Simulation summary

Calculations on Al2Ir3Ta (P4/mmm) with HISS yield a calculated energy band gap of 0.00 eV.

Calculations on AgHf2In (P4/mmm) with rSCAN yield a calculated energy band gap of 0.00 eV.

With HSE06, we obtain for RhCu2Ga (P4/mmm) (+1% uniaxial strain along [110]) a calculated energy band gap of 0.00 eV.

Calculations on Br6GeRbSb (P312) (uniaxially strained by +2% along [0001], zero transverse strain) with r2SCAN+D3(BJ)-ATM yield a calculated energy band gap of 2.94 eV.

Calculations on Li2Lu3NaS6 (C2/m) with HSE06 yield a calculated energy band gap of 3.14 eV.

With optB86b-vdW, we obtain for CuNiTe (F-43m) (biaxially strained by -3% in the (001) plane) a calculated energy band gap of 0.00 eV.

With r2SCAN+D4, we obtain for In3GaPSb3 (Pm) a calculated energy band gap of 0.00 eV.

Calculations on Ti2Rh2Co3Ni (Fmmm) (+2.4% uniaxial strain along [001]) with r2SCAN+SOC yield a calculated energy band gap of 0.00 eV.

Calculations on Sb2O3 (Pccn) with LDA yield a calculated energy band gap of 2.16 eV. Experimentally, it has an optical gap of 3.32 eV (taking the transition as direct, at an unstated temperature, by diffuse reflectance, on a powder).

Calculations on strontium gallium tantalate (Sr2GaTaO6) (C2/m) with PBEsol yield a calculated energy band gap of 4.14 eV.

Calculations on IrLiO2 (R-3m) with HSE06 yield a calculated energy band gap of 3.36 eV.

With HSE06, we obtain for Ag2PbTe3 (Imm2) a calculated energy band gap of 0.00 eV.

With ωB97X, we obtain for sodium auride (NaAu) (Fm-3m) a calculated energy band gap of 4.63 eV.

Calculations on Al3As2P (I-4m2) with HSE06 yield a calculated energy band gap of 2.14 eV.

With HSE06, we obtain for PdTe5 (P2/m) (shear strain of +1.8% between the [100] and [010] directions) a calculated energy band gap of 0.00 eV.

Calculations on As2F2O6Se (P-3) with HSE06+D3 yield a calculated energy band gap of 3.88 eV.

With r2SCAN+D3(BJ), we obtain for HgMgSe2 (R-3m) a calculated energy band gap of 1.24 eV.

With HSE06, we obtain for Sb2Zn (Immm) (at the lattice parameters of MgSb2) a calculated energy band gap of 0.00 eV.

Calculations on CuAlTe2 (I-42d) (+3% biaxial strain in the (100) plane, other dimensions held) with PBEsol yield a calculated energy band gap of 0.83 eV. Experimentally, unstrained CuAlTe2 (I-42d) has a band gap of 2.06 eV.

Calculations on CdO6Sr5 (C2/m) with PBEsol0 yield a calculated energy band gap of 4.68 eV.

With HSE06, we obtain for AgAlHg2Te4 (I-42m) (at 6 gigapascals) a calculated energy band gap of 1.29 eV.

Calculations on As4GeSiZn2 (I-4) with PBE0 yield a calculated energy band gap of 2.12 eV.

With HSE06+D3(BJ), we obtain for Cl4HgTi2 (C2/m) (at 1.5 gigapascals) a calculated energy band gap of 0.54 eV.

Calculations on F2PtS6 (C2/m) (at the lattice parameters of NiS6F2) with mBJ yield a calculated energy band gap of 2.29 eV.

With TPSSh, we obtain for GeMgS4Tl2 (I-42m) a calculated energy band gap of 1.40 eV.

Calculations on IrRbS2 (R-3m) with r²SCAN yield a calculated energy band gap of 1.47 eV.

With DD-RSH-CAM+SOC, we obtain for Fe2P-type barium iodide a calculated energy band gap of 4.42 eV.

With HSE03, we obtain for YVO4 (I41/amd) a calculated energy band gap of 4.18 eV. When it is measured, the optical gap is 4.0 eV (absorption edge, approximate).

With LDA, we obtain for Hf2InO (R3m) a calculated energy band gap of 0.00 eV.

With HSE06, we obtain for AuCuF6 (R-3) (+3% shear strain between [0001] and [11-20]) (remark: doubtful) a calculated energy band gap of 0.51 eV.

With LDA, we obtain for BrCaO (C2/m) a calculated energy band gap of 3.15 eV.

With M08-HX, we obtain for CdSeTe3Zn3 (Amm2) a calculated energy band gap of 4.25 eV.